crystal	symmetry	system	theory	ionization energy [eV]	observed
Ga2AlN3	Immm	(010) surface plane, 6.2 Å film	LDA	4.8	-
Zn3SSe2	Cmc21	(100) surface plane, 11.7 Å film	PBEsol	5.9	-
CrSBr	-	two-dimensional crystal	HSE06	6.9	-
H5As3O10	P-1	sheet, 1 layer	rev-vdW-DF2	7.9	-
GeS	R3m	(11-20) surface, 5.6 Å film	PBEsol	4.7	GeS (orthorhombic (GeS-type, Pnma)): ionisation energy = 5.7 eV (photoemission)
ordered In0.5Ga0.25Al0.25N	R3m	(11-20) surface plane, 8.3 Å film	PBE	5.1	-
KCl	-	(001) surface plane, 15.6 Å film	PBEsol	6.2	KCl (Fm-3m): ionisation energy = 8.6 eV (slow-electron absorption)
ordered Ga0.2Al0.8As0.6Sb0.4	R3m	(11-20) surface plane, 4.2 Å film	HSE06	5.8	-
layered hexagonal AlN	P63/mmc	(11-20) surface, 13.2 Å film	RPBE	4.4	AlN (P63mc): ionisation energy = 9.5 eV (air-exposed epitaxial film, unchanged after sputter and anneal, synchrotron ARUPS)
wurtzite GaSb	P63mc	(10-10) surface, 15.2 Å film	r2SCAN	4.6	GaSb (F-43m): ionisation energy = 4.8 eV (photoemission threshold)
InTe	I4/mcm	(101) surface plane, 5.4 Å film	HSEsol	5.0	-
SnSb2Te4	R-3m	two-dimensional crystal, 1 layer	HSEsol	5.2	-
ordered HfSnTe0.5S1.5Se2	-	two-dimensional crystal	HSE06	6.4	-
Al3Ga3As4Sb2	Cm	(010) surface plane, 12.5 Å film	PBE	4.7	-
ordered GaTe0.5Se0.5	P3m1	two-dimensional crystal, 2 layers	PBE+D3(BJ)	4.9	-
InAs	-	(110)-cut slab, about 9 Å thick, with N for the outermost As	r2SCAN+D4	4.9	-
Bi5SbTe9	-	sheet	PBEsol	5.3	-
rhombohedral In2O3	-	(0001) surface plane, 9.8 Å film	PBEsol	7.0	In2O3 (Ia-3): ionisation energy = 8.15 eV
beta-GaTe	-	two-dimensional crystal, 2 layers	r2SCAN+D3(BJ)	5.1	GaTe (C2/m): ionisation energy = 4.95 eV
TlGaTe2	I4/mcm	(101) surface plane, 5.3 Å film	HSE06@PBE	5.1	-
LiAsSe2	Cc	(010) surface, 5.4 Å film	revPBE+D3(BJ)	5.2	-
SiO2	-	(001)-cut slab, about 9 Å thick	PBE	8.1	-
AgCu3O2	R-3m	(0001) surface, 9.2 Å film	HSE06	6.2	-
SnS2	Fd-3m	(001) surface plane, 7.8 Å film	PBEsol	6.0	SnS2 (2H polytype, hexagonal layered, P-3m1): ionisation energy = 6.44 eV (single crystal, (001) face, 300 K, XPS valence band and secondary electron cut-off)
GaAlNP	Cm	(010) surface plane, 3.5 Å film	PBEsol	5.8	-
wurtzite MgTe	-	(10-10) surface plane, 15.8 Å film	LDA	6.1	-
AlBN2	P3m1	(11-20) surface, 5.7 Å film	PBE	5.1	-
SnSiGe	Cm	(010) surface plane, 8.4 Å film, hydrogen-capped	PBE0	5.4	-
VGe2Sb	R3m	(11-20) surface plane, 3.6 Å film	PBE	4.7	-
wurtzite CuCl	-	(11-20) surface plane, 5.7 Å film	PBE	5.5	-
CaBiS2F	P4/nmm	two-dimensional crystal, 2 layers	LDA	5.2	-
ordered In0.5Ga0.5N	R3m	(11-20) surface plane, 6.8 Å film	PW91	5.3	-